At the r2SCAN+U level, FeVMoO7 (P-1) shows a volume of 14.4 Å³/atom. Measurements on it find a volume of 14.30 Å³/atom (153 K, diffraction).

According to r2SCAN+rVV10, ZnWB4C16N16 (P-3m1) (remark: the magnetic order is undecided) has a maximum magnetic moment on an individual atom of 0.74 μB, a magnetic polarization J of 0.04 T and a magnetic energy difference ΔE = E_other − E_FM (lowest-energy other order) of 0.0 meV per magnetic atom.